First-principles data

| crystal | space group | case | theory | remark | result | experiment |
|---|---|---|---|---|---|---|
| SnSe$_{2}$ | I$\bar{4}$2d, no. 122 | (110) facet, 10.2 Å film | r2SCAN+rVV10 | - | CBM depth below vacuum 4.8 eV | SnSe2 (P-3m1): electron affinity = 5.18 eV (n-type) |
| R8 Si | - | (10$\bar{1}$0) facet, 6.1 Å film, hydrogen-capped | PBE | - | ionisation energy 5.0 eV | - |
| ordered Hf$_{0.5}$Zr$_{0.5}$Si | - | film, in (100) orientation,, about 11 Å thick (on the ordered crystal's own axes) | PBE | - | unit-cell parameter a 3.801 angstrom; b-axis length 6.960 angstrom; average nearest-neighbor distance 2.623 angstrom; geometric thickness (center to center of the outermost atoms) 9.098 angstrom | - |
| ferroelectric LiNbO3 | R3c | (11-20) surface, 10.1 Å film | optB86b-vdW | - | CBM depth below vacuum 4.0 eV | LiNbO3 (R3c): electron affinity = 1.5 eV |
| PdNiAlBi | Pmn2$_{1}$, no. 31 | (100) facet, 4.2 Å film | PET-OMat-S (machine-learned potential) | - | surface energy 1.0 J/m^2 | - |
| RuNiSi$_{2}$ | P2$_{1}$, no. 4 | (100) facet, 9.1 Å film | PBEsol | - | surface energy 2.8 J/m^2 | - |
| ScAl3Ga4O12 | R3 | - | SevenNet-l3i5 (machine-learned potential) | - | bulk modulus B 204 GPa | - |
| A15 Mo$_{3}$Os | Pm$\bar{3}$n, no. 223 | neutral Mo vacancy defect (v$_\text{Mo}$), 32-atom cell | r2SCAN | - | mean radial shift ⟨Δr⟩ of the defect's first neighbours (negative if inward) -0.052 angstrom; largest displacement of a host atom 0.144 angstrom | - |
| ordered AlP$_{0.5}$Sb$_{0.5}$ | R3m, no. 160 | (11$\bar{2}$0) facet, 4.1 Å film | WC | doubtful: it includes the strain energy of another functional's geometry | surface energy 0.6 J/m^2 | - |
| RuNi$_{2}$Si$_{6}$ | P$\bar{3}$m1, no. 164 | - | PBEsol | - | elastic tensor component C$_{33}$ 297.5 GPa; elastic tensor component C$_{44}$ 52.79 GPa; Hill-averaged Poisson ratio 0.352; longitudinal sound velocity v$_{l}$ (polycrystalline) 6.673 km s⁻¹; transverse sound velocity v$_{t}$ of the polycrystalline aggregate 3.193 km s⁻¹; θ$_{D}$^el 447.8 K | - |
| CaCuH$_{3}$ | Pm$\bar{3}$m, no. 221 | Ga dopant on a Cu site (Ga$_\text{Cu}$), 1 in 8 | PBE | - | density of states N(E) averaged over approximately E$_{F}$ ± 0.4 eV 0.055 states/eV per atom | - |
| ordered Hf$_{0.5}$Zr$_{0.5}$N | P$\bar{6}$m2, no. 187 | - | PET-OMAD-S (machine-learned potential) | - | elastic tensor component C$_{44}$ 139.0 GPa; Hill-averaged Poisson ratio 0.239 | - |
| GaAlAsSb | P3m1, no. 156 | - | PBEsol | - | unit-cell parameter a 4.162 angstrom; cell parameter along the c axis 27.45 angstrom | - |
| MgZnBr4 | - | sheet | revPBE+D3(BJ) | - | ionisation energy 7.0 eV | - |
| CdTe | - | - | revTPSS | doubtful: it includes the strain energy of another functional's geometry | E$_{f}$ -0.4 eV/atom | formation enthalpy = -100.4 kJ/mol (experimental value from handbooks) |
| FeCoNi | I4mm | (100) surface, 4.9 Å film | PBEsol | - | density of states N(E) averaged over approximately E$_{F}$ ± 0.2 eV 1.211 states/eV per atom; spin polarisation near the Fermi level -68.47 %; highest spin magnetic moment among all atomic sites 2.767 μB | - |
| PtSe$_{2}$ | - | neutral Se vacancy defect (v$_\text{Se}$) in a sheet, 36-atom cell, Se-rich | PET-OMAD-S (machine-learned potential) | - | energy of formation 2.0 eV | - |
| Si$_{5}$C$_{3}$Ge$_{2}$ | R3m, no. 160 | - | SevenNet-0 (machine-learned potential) | - | E$_{f}$ 0.1 eV/atom | - |
| NbRh | P4/mmm, no. 123 | (110) facet, 4.0 Å film | r2SCAN | - | density of states N(E) averaged over approximately E$_{F}$ ± 0.2 eV 1.147 states/eV per atom | - |
| BaSrCuO2Br | R3m | - | PBE | - | mean atomic volume 25 Å³ per atom | - |
| berlinite-type GaPO$_{4}$ | - | - | PBEsol | - | E$_{f}$ -2.2 eV/atom | formation enthalpy = -1413 kJ/mol, or -2.441 eV/atom (trigonal) |
| NiCu$_{5}$ | C2/m, no. 12 | (010) facet, 3.8 Å film | r2SCAN | doubtful: it includes the strain energy of another functional's geometry | surface energy 1.9 J/m^2 | - |
| PbSiGe$_{2}$ | P3m1, no. 156 | - | LDA | - | mean atomic volume 25 Å³ per atom | - |
| Ni3Cu | I4/mmm | (100) surface, 3.5 Å film | PBE | - | density of states N(E) averaged over approximately E$_{F}$ ± 0.2 eV 1.567 states/eV per atom; spin polarisation near the Fermi level -75.06 %; highest spin magnetic moment among all atomic sites 0.665 μB | - |